Calculated properties

orthorhombic In3Ga2P3As2 (Imm2, #44), biaxially strained by +2% in the (001) plane | GAM | volume 26.2 Å³ per atom
Ba2Cd2Au4ZnCu (C222) | hybrid DFT (HSE06) | volume 24.6 Å³ per atom
rhombohedral Y3S2 (R-3m, #166) | DFT (PBEsol) | volume 23.3 Å³ per atom
orthorhombic Y2PtAu (Amm2, #38) | PET-OMAD-S (machine-learned potential) | volume 22.2 Å³ per atom
rhombohedral HfZrVN2 (R3m, #160) | r²SCAN+SOC | volume 12.6 Å³ per atom
tetragonal TiVGe (I4/mmm, #139), -0.5% uniaxial deformation along [100] | MACE-MPA-0 (machine-learned potential) | volume 15.1 Å³ per atom
monoclinic ordered Mo2.5W0.5Pt (C2/m, #12) | DFT (PBEsol) | volume 15.3 Å³ per atom
tetragonal TiHfCN (P4mm, #99) | DFT (r2SCAN) | volume 11.1 Å³ per atom
tetragonal InSn2 (I4/mmm, #139) | r²SCAN+SOC | volume 27.1 Å³ per atom
CdZn2S2Se (I-4m2), at 1 GPa | MS0 | volume 22.3 Å³ per atom
tetragonal Li2TlI3 (P-4m2, #115), pressure: 1 GPa | DFT (LDA) | volume 30.5 Å³ per atom
hexagonal ZrPdGa (P-6m2, #187) | SG4 | volume 16.8 Å³ per atom
tetragonal LaPdSi (I4_1md, #109) | DFT (r2SCAN) | volume 22.4 Å³ per atom
Rb5LiSOTe (P4mm) | DFT (PBEsol) | volume 38.1 Å³ per atom
Ti3Pd (I4/mmm) | DFT (PBEsol) | volume 15.8 Å³ per atom
orthorhombic CsHg2InSe4 (I222, #23) | vdW-DF3-opt2 | volume 33.3 Å³ per atom
SrAgP (P-6m2) | DFT (r2SCAN) | volume 23.6 Å³ per atom [experiment: SrAgP (P63/mmc): volume 23.09 Å³/atom (diffraction)]
tetragonal TiTaGe (P4/nmm, #129) | mBEEF | volume 16.6 Å³ per atom
zinc blende BeSe (F-43m, #216), biaxially strained by -2.4% in the (111) plane | SevenNet-l3i5 (machine-learned potential) | volume 16.8 Å³ per atom
orthorhombic GaVO4 (Cmcm, #63) | SCAN+rVV10 | volume 11.3 Å³ per atom
cubic AuZn3 (Pm-3m, #221) | HISS | volume 15.1 Å³ per atom [experiment: AuZn3 (Pm-3n): volume 15.43 Å³/atom (diffraction)]
tetragonal Rb2CuF5 (P4/mmm, #123) | SevenNet-l3i5 (machine-learned potential) (remark: not the ground state) | volume 19.1 Å³ per atom
trigonal Sb3Al3N2As4 (P3m1, #156) | DFT (LDA) | volume 21.9 Å³ per atom
monoclinic MgHg3S2Te2 (Pm, #6) | PET-OMAD-S (machine-learned potential) | volume 29.1 Å³ per atom
orthorhombic Al4P2AsSb (Pmm2, #25) | DFT (LDA) | volume 22.5 Å³ per atom
orthorhombic LuMoN3 (Cmcm, #63) | DFT (r2SCAN) | volume 13.0 Å³ per atom
hexagonal Y3ZnNiCuAl3 (P-6, #174) | DFT (PBEsol) | volume 18.6 Å³ per atom
tetragonal Hf4AgZn (P4/mmm, #123) | DFT (LDA) | volume 18.6 Å³ per atom
CaGeI4 (C2/m) | vdW-DF2 | volume 42.3 Å³ per atom
monoclinic TiTe3 (P2_1/m, #11) | rVV10 | volume 28.3 Å³ per atom
orthorhombic La2CuSi (Pmm2, #25) | DFT (r2SCAN) | volume 24.1 Å³ per atom
cubic ZrPtGe (F-43m, #216), pressure: 6 GPa | DFT (PBEsol) | volume 18.5 Å³ per atom [experiment: ZrPtGe (Pnma) at ambient pressure: volume 16.91 Å³/atom (295 K, diffraction)]